With PBE+U, we obtain for thortveitite-type zinc pyrovanadate (under biaxial strain of +2% in the (010) plane) a calculated electronic band gap of 2.25 eV.

Calculations on Ga2NBr (P3m1) (constrained to the Ga2NI lattice) with r²SCAN yield a calculated electronic band gap of 0.24 eV.

Measurements on BN (hexagonal (hBN), P63/mmc) find an optical gap of 5.9 eV (electron energy loss spectroscopy). Calculations on BN (boron nitride) (Fmm2) with LDA (VWN) yield a calculated electronic band gap of 3.32 eV.

With r²SCAN, we obtain for Ni3Ag3Sn2 (P4mm) (at 10 GPa) a calculated electronic band gap of 0.00 eV.